First-principles data

The (110) surface of MgTaPt2 (P4/mmm) (8.1 Å film) was studied in r2SCAN+SOC, where its vacuum work function equals 4.55 eV.
Within r2SCAN, Na5AuBrCl3 (No. 8) is found to have a mixing energy relative to Na5AuCl4 and Na5AuBr4 in the C2/m structure of 2.904 meV per atom.
Within PET-OMat-S (machine-learned potential), the (10-10) facet of La3Bi2Se (No. 164) (thickness t = 3.9 Å) is found to have a surface energy per unit area of 0.96 J m-2.
Within r2SCAN, a neutral Y-on-Rh antisite (site 2 of 3) in La2YRh4Sb3 (P-4m2) (30-atom cell) is found to have an electronic density of states near the Fermi level (within about 0.4 eV) of 0.565 states/eV per atom.
A neutral Sr interstitial in Sr3PtPd8 (C2/m) (36-atom cell) was studied in HSE12, where its electronic density of states near the Fermi level (within about 0.4 eV) equals 0.343 states/eV per atom.
ordered In0.6Ga0.4P (No. 119) was studied in LDA (remark: doubtful: it includes the strain energy of another functional's geometry), where its E_form equals -0.27 eV atom⁻¹.
Within r2SCAN, a slab cut parallel to the (100) plane of V3Rh7 (~13 Å slab cut parallel to {110} of the cubic parent structure, with Pt occupying the outermost Rh sites) is found to have a vacuum work function of 4.42 eV.
A neutral C interstitial (C_i) in Ti3PtC2 (No. 194) (relative to the pure elements, supercell of 48 atoms) was studied in HSE06 (remark: doubtful: it includes the strain energy of another functional's geometry), where its defect formation enthalpy ΔHf equals 0.72 eV.
Co2HfSi2 (No. 139) was studied in AM05, where its electronic density of states near the Fermi level (within about 0.4 eV) equals 0.564 states/eV per atom.
A neutral missing Ga atom (v_Ga) in SrAuZnGa2 (No. 119) (relative to the pure elements, supercell of 25 atoms) was studied in r2SCAN+SOC (remark: doubtful: it includes the strain energy of another functional's geometry), where its defect formation enthalpy ΔHf equals 1.25 eV.
The (11-20) facet of 2H-YCuO2 (thickness t = 5.3 Å) was studied in r2SCAN+D3(BJ) (remark: doubtful: it includes the strain energy of another functional's geometry), where its surface energy per unit area equals 1.35 J m-2.
The (110) surface of AgCd (Pm-3m) (11.7 Å film) was studied in LDA, where its surface energy per unit area equals 1.03 J m-2.
Within r2SCAN, the (001) surface of FePt2Ni6 (C2/m) (21.6 Å film) is found to have a surface energy per unit area of 2.32 J m-2.
Neutral Ti on the Ni site (Ti_Ni) in TiNiGe (No. 129) (relative to the pure elements, supercell of 24 atoms) was studied in PBEsol, where its defect formation enthalpy ΔHf equals 0.81 eV.
MoFePtNi (No. 119) was studied in HSE12s, where its magnetization M equals 0.93 μB per atom.
InGaTe (No. 156) was studied in TM, where its electronic density of states near the Fermi level (within about 0.2 eV) equals 0.335 states/eV per atom and its average vF equals 7.864 10⁵ m/s.
Within r2SCAN+rVV10, neutral Mn on the Sn site (Mn_Sn) in Ba3MnSn2O9 (No. 164) (calculated in a cell of 30 atoms) is found to have a total spin moment per cell of 9 μ_B and a maximum local spin moment of 2.680 μ_B.
Within HSE06, the (11-20) facet of LaHfGe3 (No. 194) (thickness t = 6.4 Å) is found to have an electronic density of states near the Fermi level (within about 0.2 eV) of 0.448 states/eV per atom.
Sr2La2CoTe2O12 (No. 148) was studied in HSE06, where its elastic stiffness constant C44 equals 51.28 GPa, its νH equals 0.285, its longitudinal acoustic velocity (polycrystalline average) equals 5.364 km s⁻¹, its transverse sound velocity vt of the polycrystalline aggregate equals 2.943 km s⁻¹ and its Debye temperature from elastic constants equals 414.1 K.
A (010) film of MgSiPAs (about 8 Å thick ({110} on the underlying tetragonal axes)) was studied in HSE12, where its CBM depth below vacuum equals 4.04 eV.
Within HSE06, Rb2CaNiF6 (No. 225) is found to have a calculated max. energy gap near EF of 6.561 eV, a calculated highest occupied to lowest unoccupied eigenvalue gap of 6.561 eV and a maximum local spin moment of 1.804 μ_B.
Si substituting for Sb in BaCdSbF (P4/nmm) (12.5% Si) was studied in r2SCAN, where its calculated max. energy gap near EF equals 0.495 eV and its calculated highest occupied to lowest unoccupied eigenvalue gap equals 0.000 eV.
Within r2SCAN, the (110) facet of K2NaCrH6 (No. 225) (thickness t = 8.5 Å) is found to have a magnetization M of 0.30 μB per atom.
Within PBEsol, Cu-site Bi (Bi_Cu) (site 1 of 2) in enargite-type Cu3SbS4 (1 out of 12) is found to have a substitution energy E_sub of 0.85 eV.
Within HSE06, Zr substituting for Ag in hcp Ag (P63/mmc) (1 in 36) is found to have an electronic density of states near the Fermi level (within about 0.4 eV) of 0.285 states/eV per atom.
Within r2SCAN, NaSi3Ge3 (No. 36) is found to have an atomic volume of 20.3 Å3/atom.
CeGaO3 (No. 62) was studied in BLYP, where its magnetization M equals 0.20 μB per atom.
Within r2SCAN, the (11-20) facet of CoNiCu4 (No. 156) (thickness t = 3.7 Å) is found to have an electronic density of states near the Fermi level (within about 0.2 eV) of 0.489 states/eV per atom, a spin polarization near the Fermi level of -35.98 % and a maximum local spin moment of 2.051 μ_B.
Within HSE06, the (110) facet of ZrPdAg (No. 107) (thickness t = 7.4 Å) (remark: doubtful: it includes the strain energy of another functional's geometry) is found to have a surface energy per unit area of 1.50 J m-2.
Within HSE12s, Zr3AlC2 MAX phase (P63/mmc) is found to have an electronic density of states near the Fermi level (within about 0.4 eV) of 0.227 states/eV per atom.
Within HSE06, P-site Cl (Cl_P) in B3 AlP (1 out of 27) (remark: doubtful) is found to have a calculated max. energy gap near EF of 2.214 eV. Experimentally, undoped AlP (F-43m) has a band gap of 2.5 eV.
Within HISS, the (001) facet of K4InBr5 (No. 87) (thickness t = 9.8 Å) (remark: doubtful: it includes the strain energy of another functional's geometry) is found to have a surface energy per unit area of 0.10 J m-2.